First-principles data

Task: estimate the vdW-DF3-opt2 result for a (101) slab of GeMoSi (space group P4/nmm, #129) (12.4 Å slab).
Answer: density of states within about 0.2 eV of the Fermi level 0.391 states/eV per atom

Q: What does rVV10 give for a neutral Pd-on-W antisite in Pd2W (space group Immm, #71) (supercell size: 27 atoms, chemical potential limit: Pd-rich) (remark: doubtful: it includes the strain energy of another functional's geometry)?
A: The formation energy is 0.07 eV.

Q: What does sX-LDA give for Mg2SeTe (space group R-3m, #166)?
A: The computed band gap is 0.66 eV.

Q: What does DFT-PBEsol give for Cd substituting for Al (10-fold site) in PdAl2 (space group Pnma) (1 in 16)?
A: The density of states within about 0.4 eV of the Fermi level is 0.189 states/eV per atom.

Task: estimate the DFT-r2SCAN result for Ag4Al3GaTe12Zn4 (space group P1, #1) (remark: doubtful).
Answer: hole mass (harmonic mean over directions) 0.641 m_e

Task: estimate the vdW-DF-C09 result for a Cu-for-Rh substitution (next to 1 P) in AsNi2PRh2 (space group P4mm, #99) (1 out of 8) (remark: doubtful: it includes the strain energy of another functional's geometry).
Answer: substitution energy 1.64 eV

Task: estimate the DFT-r2SCAN result for Zr substituting for Ta in Ta2NbB6 (space group P-31m) (1 in 6).
Answer: lattice constant a 5.371 Å, lattice constant c 3.339 Å, mean distance from the doped site to its 12 nearest neighbours 2.461 Å and change in volume per atom 1.250 %

Task: estimate the DFT-r2SCAN result for NiRuSi (space group P3m1, #156).
Answer: lattice constant a 4.013 Å and lattice constant c 5.074 Å

Task: estimate the EAM (force field) result for CuPt6Zr (space group P4/mmm, #123).
Answer: volume 15.5 Å³/atom

Task: estimate the r²SCAN+D3(BJ)+SOC result for Ag3In (space group P63/mmc).
Answer: density of states within about 0.2 eV of the Fermi level 0.285 states/eV per atom

Task: estimate the MACE-MPA-0 (machine-learned potential) result for a neutral Ga vacancy (12-fold site) in ZrMnGa5 (space group P4/mmm) (28-atom cell, from the pure elements).
Answer: formation energy 0.90 eV

Q: What does DFT (LDA) give for Ba5MgSr4 (space group P4/mmm, #123)?
A: The density of states within about 0.2 eV of the Fermi level is 1.531 states/eV per atom.

Task: estimate the DFT-r2SCAN result for CuPt2 (space group I4/mmm, #139).
Answer: formation energy -0.11 eV/atom

Q: What does DFT-HSE06 give for monoclinic double perovskite InNbO6Sr2?
A: The lattice constant a is 5.719 Å, the lattice constant b is 5.759 Å, the lattice constant c is 9.909 Å, the density is 5.962 g/cm³, the mean distance to the nearest neighbour is 2.104 Å and the β of the conventional cell is 125.2 °.
As measured, it has a = 5.735, b = 5.742 Å (neutron powder diffraction, on the paper's own axes).

Q: What does DFT-PBEsol give for PbPt6Sb3Zn2 (space group Pm, #6)?
A: The longitudinal speed of sound in a polycrystal is 3.659 km/s, the transverse speed of sound in a polycrystal is 1.703 km/s and the elastic Debye temperature is 213.3 K.

Task: estimate the DFT-HSE06 result for a (11-20) slab of MgNSc2 (space group P6_3/mmc, #194) (4.8 Å slab) (remark: doubtful: it includes the strain energy of another functional's geometry).
Answer: surface energy 1.41 J/m2

Task: estimate the SevenNet-l3i5 (machine-learned potential) result for K2PdF3Br (space group Amm2) (remark: without LO-TO splitting).
Answer: highest zone-center phonon 439 cm-1

Task: estimate the MACE-MPA-0 (machine-learned potential) result for BaO8TiV2 (space group C2/m, #12).
Answer: volume 16.3 Å³/atom

Q: What does DFT-PBEsol give for a (11-20) slab of AsBiHf4P2 (space group P-6m2, #187) (3.7 Å slab)?
A: The work function is 4.58 eV.

Task: estimate the DFT-HSE06 result for a Hf-for-Ti substitution in Rh3Ti (space group Pm-3m, #221) (1 out of 8).
Answer: substitution energy -0.38 eV

Q: What does DFT-PBEsol give for Zr2RuZn (space group P4/mmm)?
A: The lowest optical phonon at the zone centre (negative if imaginary) is 112.5 cm⁻¹.

Task: estimate the LAK result for a sheet of OPb (space group Pnma, #62) (1 ML).
Answer: electron effective mass 0.35 m_e

Task: estimate the SOGGA result for a Sb-for-Si substitution in Al3CuLa3Si2 (space group P31m, #157) (1 out of 6).
Answer: density of states within about 0.4 eV of the Fermi level 0.444 states/eV per atom

Q: What does HSEsol give for In2Sc3Se6 (space group C2/m, #12)?
A: The density of states within about 0.4 eV of the Fermi level is 0.226 states/eV per atom.

Q: What does PET-OMAD-S (machine-learned potential) give for InLaRu (space group P-62m, #189) (remark: without LO-TO splitting)?
A: The highest zone-center phonon is 175 cm-1.

Q: What does DFT-r2SCAN give for Au3Yb7 (space group P6_3mc, #186)?
A: The lattice constant a is 10.12 Å and the lattice constant c is 6.407 Å.
In the lab, Au3Yb7 (P63mc) shows a = 10.372, c = 6.514 Å (diffraction).

Q: What does vdW-DF3-opt2 give for Zn3GaAlN4 (space group Cc) (remark: doubtful: it includes the strain energy of another functional's geometry)?
A: The formation energy is -0.41 eV/atom.

Q: What does DFT-HSE06 give for an Au-for-Sn substitution in BaO4Sn3 (space group P-62c, #190) (1 out of 12) (remark: doubtful: it includes the strain energy of another functional's geometry)?
A: The substitution energy is 3.86 eV.

Q: What does MS-PBEl give for a Cl-for-Te substitution in AsSc2Te (space group R-3m, #166) (1 out of 7)?
A: The density of states within about 0.4 eV of the Fermi level is 0.449 states/eV per atom.

Q: What does DFT-r2SCAN give for a (001) slab of Ca3N3Ta (space group Cmcm, #63) (10.2 Å slab)?
A: The electron affinity is 2.47 eV.

Task: estimate the DFT-r2SCAN result for Pb2SrTe3 (space group C2/m, #12).
Answer: volume 36.0 Å³/atom

Q: What does DFT-HSE06 give for PtSrZn (space group Pnma, #62)?
A: The density of states within about 0.4 eV of the Fermi level is 0.276 states/eV per atom.